DFT results

Crystal, Symmetry, Case, Functional, Remark, Result, expt.
rhombohedral Al4GaIn3O12, R3, at 5 GPa, DFT (PBE), -, electron effective mass 0.31 m_e, -
tetragonal Ni2Co3Fe2, I4mm, -, PET-OMat-S (machine-learned potential), -, bulk modulus 170 GPa, -
tetragonal AlW2, P42/mnm, -, r²SCAN+SOC, -, volume 15.2 Å³/atom, -
trigonal PtTiS2Se2, P-3m1, -, GFN1-xTB (tight binding), doubtful: it relaxed to a cell whose proportions differ from the given one's by over 8%; without LO-TO splitting, highest zone-center phonon 279 cm-1, -
hexagonal AlGaIn2O6, P-6m2, -3% biaxial strain in the (0001) plane, DFT-LDA, -, "energy relative to the unstrained cell 25.46 meV/atom; mean in-plane stress, positive in tension -13.03 GPa", -
alpha-quartz SiO2, P3121, at 5 GPa, DFT (PBEsol), -, calculated smallest direct gap 6.198 eV, "SiO2 (P42/mnm) at ambient pressure: optical gap = 8.75 eV (single crystal, 290 K, optical absorption threshold)"
monoclinic SnCdGe2O7, C2, -1% uniaxial strain along [100], r2SCAN meta-GGA, -, longest distance from O to its first shell of neighbours 1.766 Å; mean transverse strain 0.359 %, -
MgZn4O5, I-4m2, +1% biaxial strain in the (110) plane, WC, -, hole mass (harmonic mean over directions) 0.595 m_e, -
rhombohedral HgCdSSe, R3m, -1.5% uniaxial strain along [0001], DFT (PBEsol), -, mean transverse strain 0.478 %, -
trigonal ordered Ge0.25Si0.75, P3m1, -1.2% biaxial strain in the (0001) plane, GFN1-xTB (tight binding), -, lowest optical phonon at the zone centre (negative if imaginary) 75.21 cm⁻¹, -
monoclinic AlInO3, C2/m, -, rSCAN, -, electron effective mass 0.29 m_e, -
orthorhombic ordered Sn0.5Ge0.5, Imm2, -0.5% biaxial strain in the (001) plane, DFT (PBE), -, lattice constant a 4.365 Å; lattice constant b 13.05 Å; lattice constant c 6.247 Å; density 5.358 g/cm³; mean distance to the nearest neighbour 2.592 Å; shortest distance from Sn to its first shell of neighbours 2.682 Å, -
rhombohedral Co17Th2, R-3m, -, MACE-MPA-0 (machine-learned potential), -, formation energy -0.10 eV/atom, -
Pd, -, -, r2SCAN meta-GGA, -, highest zone-centre vibration of the computed cell 215.8 cm⁻¹, -
monoclinic Pt2HfTaTe8, P2/m, -, AM05, doubtful: it relaxed to a cell whose proportions differ from the given one's by over 8%, density of states within about 0.4 eV of the Fermi level 0.575 states/eV per atom, -
AlGaO3, -, two-dimensional (2D) nanosheet, LAK, -, hole mass (harmonic mean over directions) 4.872 m_e, -
monoclinic ordered In0.5Al0.5N, Cm, +3% uniaxial strain along [100], DFT-LDA, doubtful, hole mass (harmonic mean over directions) 0.487 m_e, -
SnNbSe4, -, two-dimensional (2D) nanosheet, DFT (PBEsol), -, density of states within about 0.2 eV of the Fermi level 0.435 states/eV per atom, -
orthorhombic Mo2W2TiHf, Imm2, +2% biaxial strain in the (001) plane, SevenNet-l3i5 (machine-learned potential), -, "energy relative to the unstrained cell 8.418 meV/atom; mean in-plane stress, positive in tension 3.728 GPa", -
tetragonal CdI2, P42/nmc, -, PBEsol+D3(BJ), -, volume 37.1 Å³/atom, CdI2 (P3m1): volume = 35.45 Å³/atom (diffraction)
hexagonal CrHfN2, P-6m2, on the lattice of HfMoN2, DFT (PBEsol), doubtful, density of states within about 0.2 eV of the Fermi level 0.463 states/eV per atom; mean Fermi velocity 1.455 10⁵ m/s, -
orthorhombic GaBN2, Pmm2, at 1.5 GPa, rev-vdW-DF2, -, volume 10.9 Å³/atom, -
cubic Hf2PbSrO6, Fm-3m, -, PBE0, -, calculated band gap 5.21 eV, -
bcc Fe, -, -, r²SCAN+rVV10, -, volume 11.6 Å³/atom, "volume = 11.76 Å³/atom (298 K, diffraction)"